Simulation summary

## YAlO₃ in R3̄c, uniaxially strained by +1% along [0001]
PET-OMat-S (machine-learned potential) results
volume: 10 Å³ per atom
measured: unstrained YAlO3 (P63/mmc): volume = 12.34 Å³/atom (diffraction)

## MgRhGe₃ in I4mm
PET-OMat-S (machine-learned potential) results
lowest optical phonon at the zone centre (negative if imaginary): 64.41 cm⁻¹

## Al₃P₂As in P3m1, biaxial ε∥ = +2.25%, (101̄0) plane
HSE06@PBE results
calculated smallest direct gap: 2.945 eV

## TlGaPAs in Ima2
r²SCANh results
remark: doubtful: it includes the strain energy of another functional's geometry
energy relative to the Pmm2 order: 1.231 meV/atom

## MoCoNi₂ in F4̄3m
PBE results
remark: doubtful: it includes the strain energy of another functional's geometry
formation energy: 0.1 eV per atom

## dolomite (CaMgC₂O₆)
PBEsol results
remark: without LO-TO splitting
highest zone-center phonon: 1442 cm⁻¹
measured: highest zone-centre phonon = 1441 cm⁻¹ (295 K, Raman)

## Cd5SeTe4 in I4/mmm
r2SCAN results
volume: 27 Å³ per atom

## tetragonal SnO
PBE+D3(BJ) results
volume: 17 Å³ per atom
measured: volume = 17.46 Å³/atom (diffraction)

## Fe₃CoPt₃Ni₅ in Pmmm, applied [001]–[100] shear of +2.25%
r2SCAN results
density of states within about 0.4 eV of the Fermi level: 0.539 states/eV per atom
spin polarisation near the Fermi level: -45.50 %
largest spin moment on one atom: 3.304 μB

## NbN in Fm-3m, on the lattice of ZrN
PBE results
elastic constant C44: 67.17 GPa
Poisson's ratio (Hill average): 0.285
longitudinal speed of sound in a polycrystal: 6.353 km/s
transverse speed of sound in a polycrystal: 3.482 km/s
elastic Debye temperature: 503.2 K
measured: unstrained NbN (Fm-3m): C44 = 117 GPa (295 K, neutron scattering), Poisson's ratio = 0.26 (sound velocity), Debye temperature = 363 K (calorimetric, heat capacity); unstrained NbN (hexagonal epsilon-NbN, P63/mmc): longitudinal speed of sound = 8.77 km/s (ceramic, 300 K, ultrasonic interferometry), transverse speed of sound = 4.91 km/s (ceramic, 300 K, ultrasonic interferometry)

## Ga₄S₃Se₃ in P2/m
r²SCAN+D3(BJ) results
density: 4.919 g/cm³
mean distance to the nearest neighbour: 2.434 Å
lattice constant a: 6.259 Å
lattice constant b: 3.608 Å
lattice constant c: 9.150 Å
β of the conventional cell: 91.07 °

## Hf3Ge3N8 in R3
PBEsol results
remark: without LO-TO splitting
highest zone-center phonon: 831 cm⁻¹